Within r²SCANh, Cr2SiO4 (space group Fddd) is found to have a highest magnetic moment on any atom of 2.98 μ_B, a μ_0M_s of 0.00 T and an energy of the lowest non-ferromagnetic order relative to the ferromagnetic state of -167 meV per magnetic atom.

Within r²SCAN, the (110) surface of Ti5Ir3 (space group P4/mmm) is found to have a surface energy σ of 2.1 J/m2.

Within r²SCAN, BiCa₃O₆ (space group R3̄, No. 148) is found to have a magnetization M of 0.1 μ_B/atom.

Ca10(PO4)6Se (space group P-3) was studied in r²SCAN, where its mass per unit volume equals 3.27 g/cm3, its energy above the lowest-energy combination of other phases equals -18 meV/atom and its cohesive energy E_c equals 5.85 eV per atom.

BaSr₂P₂O₈ (space group R3̄m, No. 166) was studied in a calculation of effective masses (r²SCAN on HSE06's structure, without spin-orbit coupling), where its VB1–VB2 splitting at the VBM equals 0.00 eV.

Within r²SCAN, Ni₄Y₃B₄C₃ (space group I4/mmm, No. 139) is found to have a mean atomic volume of 11 Å³/atom. When it is measured, the volume is 11.59 Å³/atom (diffraction).

Within r²SCAN, Sc4GeS2 (space group Cmcm) is found to have a modulus of rigidity of 52 GPa and an elastic modulus (E) of 133 GPa.

The (511̄) facet of SnGa₂Fe₈ (space group C2/m, No. 12) was studied in r²SCAN, where its surface energy σ equals 1.7 J/m2.

Ta₄Ra₅O₁₅ (space group P3̄m1, No. 164) was studied in r²SCAN with the gap of HSE06, with independent particles, where its maximum refractive index over all polarization directions at a wavelength of 450 nm equals 2.17.

Within r²SCAN+rVV10, the (110) facet of SnGeO₄ (space group Cmmm, No. 65) is found to have a surface energy σ of 1.6 J/m2.

Within HSE06+D3, brizziite (sodium antimonate) is found to have a theoretical band gap of 5.0 eV. Measurements on NaSbO3 (R-3) find a band gap of 3.6 eV (ilmenite).

Fe₁₆Ta₆Si₇ (space group Fm3̄m, No. 225) was studied in PBEsol, where its bulk modulus B_0 equals 275 GPa.